Task: estimate the r²SCAN result for HfZrB [P2/m] (+0.8% biaxial strain in the (001) plane).
Answer: longest distance from Zr to its first shell of neighbours 3.277 Å and strain normal to the (001) plane -0.422 %

Q: What does HSE06+D3 give for Sb2Se2Te [R-3m, No. 166] ([0001] axis strained uniaxially by -2%)?
A: The mean transverse strain is 0.324 %.

Task: estimate the LAK result for ScCuO3 [Pbcm, No. 57] (with the lattice vectors of YCuO3).
Answer: computed band gap 1.17 eV

Q: What does mBEEF give for Cr2OSeBr2 [Pmmn, No. 59] (pressurized to 1 GPa)?
A: The largest spin moment on one atom is 3.164 μB.

Q: What does r²SCAN give for Ca2Ag2Ni7Au [Pm, No. 6]?
A: The density of states within about 0.4 eV of the Fermi level is 0.977 states/eV per atom.

Task: estimate the LMBJ result for ordered ZnS0.25Se0.75 [Amm2, No. 38] ([010] axis strained uniaxially by -1%).
Answer: hole mass (harmonic mean over directions) 0.430 m_e

Q: What does rev-vdW-DF2 give for CrFI2 [Immm]?
A: The formation energy is -1.33 eV/atom.

Task: estimate the MACE-MPA-0 (machine-learned potential) result for Rb5AgO2Se [P4/mmm, No. 123].
Answer: lowest optical phonon at the zone centre (negative if imaginary) 36.60 cm⁻¹

Q: What does r²SCAN give for MgMnSi [P4/nmm, No. 129]?
A: The formation energy is -0.24 eV/atom.

Q: What does SG4 give for Pt3B2 [Imma, No. 74]?
A: The computed band gap is 0.00 eV.

Task: estimate the GGA-PBEsol result for MoRu3 [Pmm2, No. 25] ([010] axis strained uniaxially by -1%).
Answer: computed band gap 0.00 eV

Task: estimate the HSE12s result for NiAs-type CrS [P63/mmc] (on the lattice of NbS).
Answer: net magnetic moment 2.00 μB/atom

Q: What does GGA-PBEsol give for vacancy-ordered double perovskite cesium titanium iodide?
A: The lowest optical phonon at the zone centre (negative if imaginary) is 21.66 cm⁻¹ and the birefringence (extraordinary less ordinary index) is 0.000.

Task: estimate the HLE17 result for ytterbium niobate [I4_1/amd, No. 141].
Answer: mean electron effective mass 1.18 m_e

Task: estimate the GAM result for GdOH [R-3m, No. 166].
Answer: elastic Debye temperature 375.9 K

Task: estimate the r²SCAN result for ordered AlAs0.8Sb0.2 [I-4, No. 82] ([001] axis strained uniaxially by +0.75%).
Answer: volume 24.1 Å³/atom

Task: estimate the r²SCAN result for LaCe5IrSe2 [Amm2, No. 38].
Answer: density of states within about 0.2 eV of the Fermi level 2.297 states/eV per atom

Q: What does r²SCAN give for Ba4PtAg [C2/m, No. 12]?
A: The mean distance from the Ag site to its 6 nearest neighbours is 3.323 Å.

Measurements on C4H4FN3O (P21/c) at ambient pressure find a volume of 9.46 Å³/atom (150 K, diffraction).
Q: What does rVV10 give for C4H4FN3O [P21/c] (at 2 GPa)?
A: The volume is 8.5 Å³/atom.

Task: estimate the HSE03 result for Sc2W2BC2 [P1, No. 1] ((001) biaxial strain, ε∥ = +1.6%, ε⊥ = 0).
Answer: density of states within about 0.4 eV of the Fermi level 0.363 states/eV per atom

Q: What does r2SCAN-L give for CdGeTeO6 [P312, No. 149] (remark: doubtful)?
A: The hole mass (harmonic mean over directions) is 1.381 m_e.

Q: What does rVV10 give for C4H2N2Se4 [P2_1/c, No. 14] (pressurized to 4.5 GPa)?
A: The density of states within about 0.4 eV of the Fermi level is 0.293 states/eV per atom.

Task: estimate the PET-MAD-S 1.6 (machine-learned potential) result for Sr4CaZn [P4/mmm] (-3.6% biaxial strain in the (001) plane).
Answer: energy relative to the unstrained cell 10.04 meV/atom and mean in-plane stress, positive in tension -1.054 GPa

Q: What does GGA-PBEsol give for MgCd2SeTe2 [Immm, No. 71]?
A: The formation energy is -0.51 eV/atom.